Calculated properties

Q: What does r2SCAN+rVV10 give for SnGeC2 (P3m1, trigonal)?
A: The calculated max. energy gap near EF is 1.694 eV and the calculated HOMO-LUMO gap is 1.694 eV.

Task: estimate the DFT (LDA) result for Mg2CdCl6 (P-31m) (remark: doubtful: it includes the strain energy of another functional's geometry).
Answer: ΔH_mix relative to MgCl2 (P-3m1) and CdCl2 (P-3m1) 6.012 meV atom⁻¹

Task: estimate the DFT-PBEsol result for the (010) face of VW (Cmmm, orthorhombic) (8.8 Å thick film).
Answer: nearest-neighbor distance averaged over all atoms 2.606 Å, height difference between the highest and lowest nuclei in the film 6.533 Å and separation of the closest pair of atoms 2.585 Å

Task: estimate the DFT (LDA) result for the (001) face of Ti3CN2 (I4/mmm, tetragonal) (12.7 Å thick film).
Answer: density of states within about 0.2 eV of the Fermi energy 0.364 states/eV per atom

Task: estimate the DFT-PBE result for the (100) face of GeHfO4 (Cmmm, orthorhombic) (13.1 Å thick film).
Answer: calculated direct band gap 1.151 eV

Q: What does PBE+D3(BJ) give for a 2D sheet of SrHfTe6 (Amm2, orthorhombic) (1-layer)?
A: The nearest-neighbor distance averaged over all atoms is 3.061 Å, the out-of-plane distance between the outermost atoms is 9.214 Å, the lattice constant a is 4.254 Å and the cell length b is 4.334 Å.

Task: estimate the r2SCAN+rVV10 result for IrRhAl2 (P4/mmm, tetragonal) (remark: doubtful: it includes the strain energy of another functional's geometry).
Answer: enthalpy of formation -1.11 eV per atom

Q: What does HSE06@PBE give for neutral Na_Li in NaLiNb2O6 (R3, rhombohedral) (supercell of 40 atoms)?
A: The calculated max. energy gap near EF is 5.964 eV and the calculated HOMO-LUMO gap is 5.964 eV.

Task: estimate the HSE06@PBE result for a sheet of alpha-SnS (Pnma) (2 layers) (remark: doubtful).
Answer: calculated direct band gap 1.968 eV
In experiments on bulk SnS (orthorhombic puckered-layer (Pmcn), Pnma), the smallest direct gap is 1.28 eV (300 K, polarized reflection/transmission).

Task: estimate the PBE+D3(BJ) result for In2S3 (R-3m, rhombohedral).
Answer: calculated energy band gap 0.51 eV
When In2S3 (I41/amd) is measured, the band gap is 2.1 eV.

Q: What does DFT (LDA) give for neutral Ge_Ti (site 1 of 2) in Ti2Pt2GeSi (R3m, rhombohedral) (24-atom simulation cell, with respect to the elemental phases) (remark: doubtful: it includes the strain energy of another functional's geometry)?
A: The energy of formation is 2.37 eV.

Task: estimate the HSE06@PBE result for the (11-20) face of K2Be2AsP (P-6m2, hexagonal) (3.8 Å thick film).
Answer: IP 3.86 eV

Task: estimate the DFT-r2SCAN result for SnSi3O8 (C2/m).
Answer: enthalpy of formation -2.56 eV per atom

Q: What does DFT-PBE give for the (010) face of GeSc2Se2Te2 (Imm2, orthorhombic) (8.7 Å thick film)?
A: The nearest-neighbor distance averaged over all atoms is 2.682 Å, the height difference between the highest and lowest nuclei in the film is 6.398 Å and the separation of the closest pair of atoms is 2.592 Å.

Q: What does LAK give for neutral V_Pd (next to 5 Al and 7 Pd) in Pd5Al3 (Pbam, orthorhombic) (supercell of 32 atoms, under aluminum-rich conditions) (remark: doubtful: it includes the strain energy of another functional's geometry)?
A: The energy of formation is -0.06 eV.

Task: estimate the PET-OMat-S (machine-learned potential) result for the (001) face of Al2Cu (P2/m, monoclinic) (19.7 Å thick film).
Answer: specific surface energy 0.92 J m⁻²

Task: estimate the DFT-PBEsol result for corundum-type Ti2O3 (R-3c) (remark: doubtful).
Answer: density of states within about 0.2 eV of the Fermi energy 0.409 states/eV per atom

Task: estimate the DFT (LDA) result for CdHgSe2 (P3m1).
Answer: calculated energy band gap 0.00 eV

Q: What does LAK give for Fe substituting for Ni in ZrNi2 (Fd-3m) (25% Fe)?
A: The density of states within about 0.4 eV of the Fermi energy is 0.878 states/eV per atom, the spin polarization ratio near the Fermi energy is -6.13 %, the net spin magnetisation per cell is 2.7 Bohr magnetons and the largest single-site spin moment (m_max) is 2.817 Bohr magnetons.

Q: What does rVV10 give for neutral Te_Sn in SnWS2TeSe (P3m1, trigonal) (supercell of 24 atoms)?
A: The mean radial shift ⟨Δr⟩ of the defect's first neighbours (negative if inward) is 0.114 Å and the largest displacement of a host atom is 0.350 Å.

Q: What does PET-OMat-S (machine-learned potential) give for a neutral Mo vacancy (site 2 of 2) in MoN (P63/mmc) (32-atom cell, Mo-rich)?
A: The energy of formation is 0.02 eV.

Q: What does DFT-PBE give for Ga substituting for Mg (site 5 of 5) in CaMg5Te6 (Cm) (10% Ga) (remark: doubtful)?
A: The net spin magnetisation per cell is 0.196 Bohr magnetons and the largest single-site spin moment (m_max) is 0.038 Bohr magnetons.

Q: What does PET-OMat-S (machine-learned potential) give for In_Al (site 1 of 2) in C14 ZrAl2 (P63/mmc, hexagonal) (site fraction 1/24)?
A: The substitutional energy is 0.94 eV.

Q: What does DFT-PBEsol give for the (001) face of LiAlO2 (P41212, tetragonal) (9.4 Å thick film)?
A: The specific surface energy is 1.71 J m⁻².

Q: What does optB88-vdW give for a 2D sheet of Hf2ZrS6 (R-3, rhombohedral) (2-layer-thick film)?
A: The cleavage energy is 0.41 J m⁻².

Q: What does DFT-PBEsol give for rock-salt EuO?
A: The Fermi velocity averaged over the Fermi surface is 1.474 10⁵ m/s and the largest single-site spin moment (m_max) is 6.509 Bohr magnetons.
Experimentally, it has an ordered moment of 6.9 μB (rock salt, for Eu).

Task: estimate the PET-OMAD-S (machine-learned potential) result for a neutral Te vacancy in MgPbSeTe (R3m) (28-atom cell, from the pure elements).
Answer: energy of formation 1.78 eV

Task: estimate the DFT-PBEsol result for Nb2C (P-3m1, trigonal).
Answer: density of states within about 0.2 eV of the Fermi energy 0.458 states/eV per atom

Task: estimate the DFT (LDA) result for the (110) face of In (Im-3m, cubic) (13.4 Å thick film) (remark: doubtful: it includes the strain energy of another functional's geometry).
Answer: specific surface energy 0.51 J m⁻²
As measured, In (I4/mmm) has a mean surface energy of 0.63 J/m² (generally measured just below the melting point).

Task: estimate the MACE-MPA-0+D3(BJ) (machine-learned potential) result for the (0001) face of GaInO3 (R-3, rhombohedral) (4.7 Å thick film).
Answer: specific surface energy 1.58 J m⁻²

Task: estimate the PW91 result for neutral V_Nb in Nb2GaC MAX phase (supercell of 32 atoms).
Answer: density of states within about 0.4 eV of the Fermi energy 0.418 states/eV per atom

Task: estimate the DFT-PBEsol result for the (100) face of Ga2NAs (Pmn21, orthorhombic) (3.6 Å thick film).
Answer: IP 5.53 eV